Simulation summary

Experiment gives CrCl3 (R-3) an ordered moment of 2.86 μB (single crystal, for Cr, 5.5 K, single-crystal neutron diffraction).
Q: What does revPBE give for monoclinic CrCl$_3$ (remark: it relaxed far from the starting structure)?
A: The spin moment of Cr is 2.71 μB.